In experiments on KF (Fm-3m), the band gap is 10.9 eV. G₀W₀@r2SCAN gives KF [Fm-3m] (start: r²SCAN) a minimum direct gap from r²SCAN-based G₀W₀ of 10.63 eV and a difference between the direct and fundamental band gaps (G0W0 from r2SCAN) of 0.00 eV.

G₀W₀@r2SCAN gives Ca5SrP4 [P-3m1] (start: r²SCAN) a minimum direct gap from r²SCAN-based G₀W₀ of 3.11 eV and a difference between the direct and fundamental band gaps (G0W0 from r2SCAN) of 0.32 eV.

G₀W₀@r2SCAN gives BaSb2O6 [P-31m] (start: r²SCAN) a minimum direct gap from r²SCAN-based G₀W₀ of 5.79 eV and a difference between the direct and fundamental band gaps (G0W0 from r2SCAN) of 0.12 eV.

G₀W₀@r2SCAN gives NbBr4F [I4/m] a minimum direct gap from r²SCAN-based G₀W₀ of 3.02 eV and a difference between the direct and fundamental band gaps (G0W0 from r2SCAN) of 0.08 eV.